First-principles data

* MoN2Ni [P63/mmc]: DFT (r2SCAN) largest local moment 1.37 Bohr magnetons, magnetisation μ0M 0.00 T, magnitude of the spin polarization at the Fermi level 0.00 %, E(lowest non-FM order) − E(FM) -114 meV per magnetic atom
* BiSb3Te6 (11-20) [R3m]: DFT (r2SCAN) adsorption energy of the undissociated CH4 molecule with the r²SCAN meta-GGA -0.10 eV
* B8Ti2V (001) [C2/m]: DFT (r2SCAN) work function Φ 6.4 eV
* monoclinic barium bismuthate [C2/m]: DFT (r2SCAN) atomic volume 17 Å^3/atom; vs expt.: volume = 16.42 Å³/atom (diffraction)
* ClSeTa [P21/m]: vdW-DF-cx exfoliation energy per unit area 18.5 meV/Å^2
* AcPd2 [Cmcm]: DFT (r2SCAN) mean surface energy of the equilibrium morphology 0.97 J/m^2, Wulff area ratio A_{hkl}/A_total for the dominant form 35 %, equilibrium crystal shape (ECS) flatness 1.14, particle elongation (Gibbs–Wulff construction) 1.07, sphericity of the Wulff shape 0.94, formation energy of a 5 nm nanoparticle -0.631 eV per atom
* AlGaSe3TeZn [P1]: r2SCAN+rVV10 E_f -0.8 eV per atom
* Li2MgSnSe4 [P21]: r2SCAN+rVV10 magnetization M 0.0 μB/atom